First-principles data

Task: estimate the r²SCAN result for Ti5CO2N2 (space group R-3m).
Answer: largest local moment 0.85 μ_B, saturation magnetisation μ_0M_s 0.00 T, abs((N_↑ − N_↓)/(N_↑ + N_↓)) at EF 0.00 % and E(lowest non-FM order) − E(FM) -46 meV per magnetic atom

Task: estimate the r²SCAN result for Fe14CoAl (space group Cmmm).
Answer: largest local moment 2.83 μ_B, saturation magnetisation μ_0M_s 2.37 T, abs((N_↑ − N_↓)/(N_↑ + N_↓)) at EF 37 % and E(lowest non-FM order) − E(FM) 95 meV per magnetic atom

Task: estimate the r²SCAN result for Fe7Re2 (space group C2/m, #12).
Answer: largest local moment 2.63 μ_B, saturation magnetisation μ_0M_s 1.76 T, abs((N_↑ − N_↓)/(N_↑ + N_↓)) at EF 29 % and E(lowest non-FM order) − E(FM) 55.6 meV per magnetic atom

Task: estimate the r²SCAN result for CoSr2O4 (space group I4/mmm, #139) (remark: the magnetic order is undecided).
Answer: largest local moment 1.72 μ_B, saturation magnetisation μ_0M_s 0.00 T and abs((N_↑ − N_↓)/(N_↑ + N_↓)) at EF 0.00 %

Q: What does r²SCAN give for GdTeI (space group Pmmn, #59)?
A: The largest local moment is 7.02 μ_B, the saturation magnetisation μ_0M_s is 0.00 T and the E(lowest non-FM order) − E(FM) is -4 meV per magnetic atom.

Task: estimate the r²SCAN result for 1T-MnLi2O2.
Answer: largest local moment 4.22 μ_B, saturation magnetisation μ_0M_s 0.00 T and E(lowest non-FM order) − E(FM) -32 meV per magnetic atom

Task: estimate the r²SCAN result for Pd8Fe3 (space group Cmmm, #65).
Answer: largest local moment 3.57 μ_B, saturation magnetisation μ_0M_s 0.95 T, abs((N_↑ − N_↓)/(N_↑ + N_↓)) at EF 51 % and E(lowest non-FM order) − E(FM) 26 meV per magnetic atom

Task: estimate the B3LYP result for beta-manganese dioxide.
Answer: largest local moment 2.49 μ_B, saturation magnetisation μ_0M_s 0.00 T and E(lowest non-FM order) − E(FM) -38.5 meV per magnetic atom
In experiments on it, the ordered moment is 2.34 μB (rutile, for Mn, neutron scattering).

Q: What does r²SCAN give for Al3Y2 (space group Immm, #71)?
A: The largest local moment is 0.17 μ_B, the saturation magnetisation μ_0M_s is 0.10 T, the abs((N_↑ − N_↓)/(N_↑ + N_↓)) at EF is 1 % and the E(lowest non-FM order) − E(FM) is 17 meV per magnetic atom.

Task: estimate the HSE06 result for Cu3CdNi4V16O48 (space group C2) (remark: the magnetic order is undecided).
Answer: largest local moment 1.72 μ_B, saturation magnetisation μ_0M_s 0.13 T and E(lowest non-FM order) − E(FM) 0.0 meV per magnetic atom

Task: estimate the r²SCAN+rVV10 result for Rh2MgSb (space group Fm-3m, #225).
Answer: largest local moment 0.39 μ_B, saturation magnetisation μ_0M_s 0.15 T, abs((N_↑ − N_↓)/(N_↑ + N_↓)) at EF 0.00 % and E(lowest non-FM order) − E(FM) 11 meV per magnetic atom

Task: estimate the r²SCAN+U result for trirutile cobalt tantalate.
Answer: largest local moment 2.63 μ_B, saturation magnetisation μ_0M_s 0.00 T and E(lowest non-FM order) − E(FM) -3 meV per magnetic atom

Q: What does r²SCAN give for Al6Fe5Mn (space group C2/m, #12)?
A: The largest local moment is 3.24 μ_B, the saturation magnetisation μ_0M_s is 0.00 T, the abs((N_↑ − N_↓)/(N_↑ + N_↓)) at EF is 0.00 % and the E(lowest non-FM order) − E(FM) is -65 meV per magnetic atom.

Task: estimate the r²SCAN+U result for RbKMn2Ga4(PO4)6·4H2O (space group C2, #5) (remark: the magnetic order is undecided).
Answer: largest local moment 4.19 μ_B, saturation magnetisation μ_0M_s 0.20 T and E(lowest non-FM order) − E(FM) 0.0 meV per magnetic atom

Q: What does r²SCAN give for Ni4Co3Hf2 (space group Fmmm, #69) (remark: the magnetic order is undecided)?
A: The largest local moment is 1.66 μ_B, the saturation magnetisation μ_0M_s is 0.00 T, the abs((N_↑ − N_↓)/(N_↑ + N_↓)) at EF is 0.00 % and the E(lowest non-FM order) − E(FM) is -1.4 meV per magnetic atom.

Q: What does GGA-PBEsol give for InLa2O2 (space group I4/mmm, #139) (remark: the magnetic order is undecided)?
A: The largest local moment is 0.41 μ_B, the saturation magnetisation μ_0M_s is 0.00 T, the abs((N_↑ − N_↓)/(N_↑ + N_↓)) at EF is 0.00 % and the E(lowest non-FM order) − E(FM) is -1 meV per magnetic atom.

Q: What does GGA-PBEsol give for Mn2FeSi (space group F-43m)?
A: The largest local moment is 2.04 μ_B, the saturation magnetisation μ_0M_s is 0.00 T, the abs((N_↑ − N_↓)/(N_↑ + N_↓)) at EF is 0.00 % and the E(lowest non-FM order) − E(FM) is -32 meV per magnetic atom.

Task: estimate the r²SCAN+rVV10 result for Bi7OsSb24S48 (space group P1) (remark: the magnetic order is undecided).
Answer: largest local moment 0.50 μ_B, saturation magnetisation μ_0M_s 0.01 T and E(lowest non-FM order) − E(FM) 0.0 meV per magnetic atom

Task: estimate the r²SCAN result for Ni6VGe (space group P4/mmm, #123) (remark: the magnetic order is undecided).
Answer: largest local moment 0.16 μ_B, saturation magnetisation μ_0M_s 0.03 T, abs((N_↑ − N_↓)/(N_↑ + N_↓)) at EF 26 % and E(lowest non-FM order) − E(FM) 1 meV per magnetic atom

Q: What does r²SCAN give for Gd3Ni2Ga9 (space group Immm) (remark: the magnetic order is undecided)?
A: The largest local moment is 7.16 μ_B, the saturation magnetisation μ_0M_s is 0.00 T, the abs((N_↑ − N_↓)/(N_↑ + N_↓)) at EF is 0.00 % and the E(lowest non-FM order) − E(FM) is -2 meV per magnetic atom.

Task: estimate the r²SCAN result for Fe3MnBi4O12 (space group P1, #1).
Answer: largest local moment 3.75 μ_B, saturation magnetisation μ_0M_s 0.05 T and E(lowest non-FM order) − E(FM) -167 meV per magnetic atom

Task: estimate the r²SCAN result for Fe14MnSi (space group Cmmm, #65).
Answer: largest local moment 2.96 μ_B, saturation magnetisation μ_0M_s 2.41 T, abs((N_↑ − N_↓)/(N_↑ + N_↓)) at EF 44 % and E(lowest non-FM order) − E(FM) 11 meV per magnetic atom

Task: estimate the r²SCAN+U result for Fe2K4O5 (space group P21/c, #14).
Answer: largest local moment 3.63 μ_B, saturation magnetisation μ_0M_s 0.00 T and E(lowest non-FM order) − E(FM) -200 meV per magnetic atom

Task: estimate the r²SCAN result for Sc35FeSb18P18 (space group P3m1) (remark: the magnetic order is undecided).
Answer: largest local moment 3.25 μ_B, saturation magnetisation μ_0M_s 0.03 T, abs((N_↑ − N_↓)/(N_↑ + N_↓)) at EF 1 % and E(lowest non-FM order) − E(FM) 3 meV per magnetic atom